Simulation summary

1. Ti4NbN5 [R-3m], -0.8% [0001] uniaxial strain: GFN1-xTB (tight binding) volume per atom 9 Å³ per atom
2. Cu3In2AlO6 [C2/m]: PET-MAD-S 1.6 (machine-learned potential) volume per atom 12 Å³ per atom
3. TaSi2C3 [P3m1], (0001) in-plane biaxial strain of -0.5%: PET-OMat-S (machine-learned potential) volume per atom 12 Å³ per atom
4. MgNi3O4 [R-3m]: DFT-PBEsol volume per atom 9 Å³ per atom
5. Bi4TeSe3 [R-3m], (0001) in-plane biaxial strain of -1%: DFT-PBEsol volume per atom 28 Å³ per atom
6. half-Heusler MnPtSn [F-43m], at 6 GPa: MACE-MPA-0 (machine-learned potential) volume per atom 19 Å³ per atom [lab value: MnPtSn (F-43m) at ambient pressure: volume 20.48 Å³/atom (diffraction)]
7. NaSr3BiO6 [R-3c]: DFT-PBE volume per atom 16 Å³ per atom
8. cubic CaTiO3 [Pm-3m], at 12 GPa: MACE-MPA-0 (machine-learned potential) volume per atom 11 Å³ per atom [lab value: CaTiO3 (Pnma) at ambient pressure: volume 11.17 Å³/atom (298 K, diffraction)]